Computed values

[HSE03+SOC] monoclinic InBiF₄ (space group No. 15): calculated band gap = 2.2 eV
[PET-MAD-S 1.6 (machine-learned potential)] rhombohedral AlIn₆As₆Sb (space group No. 160): bulk modulus = 55 GPa
[GW (G0W0 from r2SCAN)] trigonal Cd₂BeSe₃ (space group No. 156): calculated band gap = 2.0 eV
[TM] tetragonal Hf₂Si (space group No. 140), uniaxial ε_[110] = +2%, ε⊥ = 0: density of states within about 0.2 eV of the Fermi level = 0.376 states/eV per atom, energy relative to the unstrained cell = 6.222 meV/atom, uniaxial stress, positive in tension = 5.488 GPa
[PBEsol] monoclinic GaNaK₂I₄ (space group No. 10): volume = 38 Å³ per atom
[HSE06] trigonal Al₂GaAs₃ (space group No. 157): calculated smallest direct gap = 1.929 eV
[r2SCAN+SOC] V₂GeC MAX phase: density of states within about 0.2 eV of the Fermi level = 0.609 states/eV per atom
[PBEsol] Ta4SnC2P (space group P-6m2) (remark: without LO-TO splitting): top optical phonon = 663 cm⁻¹
[LAK] tetragonal Al₂Ga₄Sb₃As₃ (space group No. 115): hole mass (harmonic mean over directions) = 0.150 m_e
[AM05] hexagonal Ga₂Co₃Sr (space group No. 191), lattice parameters set to SrIr₃Ga₂ values: density of states within about 0.2 eV of the Fermi level = 1.505 states/eV per atom, spin polarisation near the Fermi level = -69.86 %, largest spin moment on one atom = 0.968 μB
[LDA] cubic AgPdTi₂ (space group No. 225) (remark: doubtful): energy of formation = -0.2 eV per atom
[PET-OMat-S (machine-learned potential)] alpha-SnS (space group Pnma): volume = 26 Å³ per atom [lab value: volume = 24.19 Å³/atom (diffraction)]
[AM05] tetragonal HfCs₂BrI₅ (space group No. 107) (remark: doubtful): mean electron mass = 1.13 electron masses
[PBEsol+U] trigonal CrSrF₆ (space group No. 149): elastic constant C33 = 73.80 GPa, elastic constant C44 = 30.65 GPa, largest spin moment on one atom = 1.760 μB, Poisson's ratio (Hill average) = 0.345, longitudinal speed of sound in a polycrystal = 3.961 km/s, transverse speed of sound in a polycrystal = 1.928 km/s
[r2SCAN+D3(BJ)] Na2RaSiS4 (space group I-42m) (remark: without LO-TO splitting): top optical phonon = 508 cm⁻¹
[PET-MAD-S 1.6 (machine-learned potential)] MgZnTe2 (space group P-4m2), +1.2% uniaxial strain along [001]: volume = 31 Å³ per atom
[GFN1-xTB (tight binding)] rhombohedral ordered Si₀.₃Ge₀.₇ (space group No. 160), biaxial ε∥ = +1%, (0001) plane (remark: doubtful: the gap is so narrow that the bands may be crossed or inverted): calculated smallest direct gap = 0.112 eV
[MACE-MPA-0 (machine-learned potential)] beta-Si3N4 (space group P63/m), +3.38% shear strain between [0001] and [1-100]: energy relative to the unstrained cell = 4.152 meV/atom, shear stress = 3.706 GPa
[EAM (force field)] Ti2CoPb (space group F-43m): lowest optical phonon at the zone centre (negative if imaginary) = 117.0 cm⁻¹
[LDA] cubic MoWHfTa (space group No. 216), lattice parameters set to TaNbWMo values: density of states within about 0.2 eV of the Fermi level = 1.015 states/eV per atom, mean Fermi velocity = 6.067 10⁵ m/s
[PBEsol] tetragonal IrRhBaSi₂ (space group No. 119) (remark: doubtful): Drude plasma energy (along c) = 4.249 eV, resistivity times mean free path, ρλ (along c) = 19.68 10⁻¹⁶ Ω m²
[BEEF-vdW] BiInO2S (space group P4mm) (remark: doubtful): mean electron mass = 0.41 electron masses
[HSE06] monoclinic Pb₅SnSi₄Ge₂ (space group No. 8): energy of formation = 0.3 eV per atom
[GW (G0W0 from HSE06)] tetragonal ordered Mg₀.₂₅Zn₀.₇₅Se (space group No. 115): calculated band gap = 3.2 eV
[r2SCAN] hexagonal GaNiTi (space group No. 189), +1% (10-10) biaxial strain, out-of-plane dimension fixed: density of states within about 0.2 eV of the Fermi level = 0.594 states/eV per atom, energy relative to the unstrained cell = 3.099 meV/atom, mean in-plane stress, positive in tension = 3.458 GPa
[HSE06] orthorhombic BeSiN₂, biaxial ε∥ = -1.6%, (001) plane: calculated smallest direct gap = 6.563 eV
[MACE-MPA-0 (machine-learned potential)] hexagonal SnNi₂Sb (space group No. 187), biaxial ε∥ = +1.2%, (0001) plane: volume = 18 Å³ per atom
[PBEsol] rhombohedral SnSrSc₂O₆ (space group No. 146), lattice parameters set to Sc₂CaSnO₆ values: lowest optical phonon at the zone centre (negative if imaginary) = 123.2 cm⁻¹, mean electronic relative permittivity = 4.487, long-wavelength refractive index (mean over directions) = 2.118, birefringence (extraordinary less ordinary index) = -0.066
[HSE06] monoclinic ZnMg₂C₃N₆ (space group No. 12), P = 16 GPa: calculated band gap = 4.6 eV
[optB88-vdW] orthorhombic Al₂PtRu₂Ti (space group No. 65): lowest optical phonon at the zone centre (negative if imaginary) = 109.8 cm⁻¹
[optPBE-vdW] rhombohedral Au₂NiIr₂ (space group No. 166), lattice parameters set to Ir₂Cu₂Ni values: density of states within about 0.2 eV of the Fermi level = 0.890 states/eV per atom
[PET-OMAD-S (machine-learned potential)] tetragonal Al₄NAs₂P (space group No. 82): energy of formation = -0.6 eV per atom